Simulation summary

r2SCAN+rVV10 run on B1 CaTe finished: density = 4.36 g/cm³, cohesive energy = 4.29 eV/atom [measured: density 4.33 g/cm³ (B1), cohesive energy 662 kJ/mol (heats of formation)]
r2SCAN run on Hf5Sn3C [No. 193] finished: volume = 19.4 Å³/atom
r2SCAN run on MgTi3N4 [No. 65] finished: ratio of the second-greatest to the greatest of the three principal plasma energies = 1, share of sunlight that a flat surface absorbs = 49 %, transmittance of daylight through a film 200 nm thick = 1 %, plasmonic quality −ε1/ε2 at 555 nm = 0.00, reflectance at 555 nm = 19 %, contrast of the reflectance between polarisations at 555 nm = 5 points
AMSET without the carriers' screening of phonons (r2SCAN's bands fitted to HSE06's, with spin-orbit coupling) run on RbLaSe4 [No. 125] finished: Seebeck coefficient with 10¹⁹ electrons per cm³ at 900 K by AMSET = -543 μV/K, rate at which polar phonons scatter electrons in the pure crystal at 900 K = 412.4 per ps
r2SCAN+rVV10 run on BaAs2 [No. 7] finished: density = 5.40 g/cm³, energy above competing phases = -3 meV/atom, cohesive energy = 3.77 eV/atom
r2SCAN+rVV10 run on Pr3GeN [No. 221] finished: volume = 24.4 Å³/atom
r2SCAN+D4 run on Bi2S3 [No. 166] finished: bulk modulus = 33 GPa [measured: Bi2S3 (Pnma): bulk modulus 36.6 GPa (pressure-volume equation of state)]
r2SCAN run on Sc3Rh4Hg [R-3m], (01-18) surface finished: work function = 4.11 eV
optB86b-vdW run on AuSnTe [No. 29] finished: formation energy = -0.18 eV/atom
r2SCAN+rVV10 run on Mn3Fe [No. 71] finished: volume = 12.4 Å³/atom
full matrix elements in PBEsol, on HSE06's bands run on Al2CS [No. 122] finished: hole mobility from full matrix elements = 56 cm²/(V s)
r2SCAN run on Nd2Mn3FeSi4 [No. 115] finished: shear modulus = 78 GPa, Young's modulus = 185 GPa
r2SCAN+U run on Cu2Cd3(PO4)4 [No. 1] finished: volume = 13.0 Å³/atom
r2SCAN+rVV10 run on (111) CaY2Ge4O12 surface [No. 125] (remark: perhaps lowered by a distortion) finished: surface energy = 1.38 J/m2
HSEsol run on Tb2SeS2 [No. 62] finished: volume = 21.8 Å³/atom
r2SCAN run on Cu5Au4Al [No. 2] finished: formation energy = -0.12 eV/atom
r2SCAN run on Nb5Ge [No. 65] finished: magnetic moment = 0.00 μB/atom
Boltzmann equation in the hybrid HSE06 run on YS2 [No. 14], temperature: 300 finished: mean lattice thermal conductivity in HSE06 at 300 K = 2.86 W/(m K), lattice thermal conductivity in its worst direction at 300 K by the Boltzmann equation in HSE06 = 2.69 W/(m K), ratio of the best direction's lattice thermal conductivity to the worst's at 300 K by the Boltzmann equation in HSE06 = 1.13, mean width of the phonons, as a share of their frequency, in HSE06 at 300 K = 1.8 %, share of the lattice thermal conductivity that is tunnelling between modes at 300 K by the Boltzmann equation in HSE06 = 7.84 %
r2SCAN run on B2AsP [I-42d], (211) surface (remark: may be polar) finished: surface energy = 1.86 J/m2
r2SCAN+U run on ScCr2SbO8 [No. 8] finished: volume = 11.5 Å³/atom
r2SCAN run on PbZrO3 [No. 38] finished: formation energy = -2.71 eV/atom
r2SCAN+rVV10 run on CsP3O8 [No. 2] finished: volume = 16.3 Å³/atom
r2SCAN run on Tm6Ni2Sn [No. 71], wavelength: 430, thickness: 10 finished: mean absorption of a small sphere in water from 400 to 700 nm = 17.4 μm² per μm³, mean absorption of a small sphere in water from 700 to 1350 nm = 5.7 μm² per μm³, mean ε2 of the transitions between bands from 800 to 2500 nm = 38.9
r2SCAN run on Pd6Ag2S [No. 225] finished: magnetic moment = 0.00 μB/atom